Calculated properties

| compound | space group | experiment | theory | volume per atom [A^3/atom] |
|---|---|---|---|---|
| hexagonal Laves phase ZrAl2 | - | - | AM05 | 17.3 |
| CuCd(SeO3)2 | P21/c, No. 14 | volume 14.13 Å³/atom (293 K, diffraction) | B3LYP | 16.3 |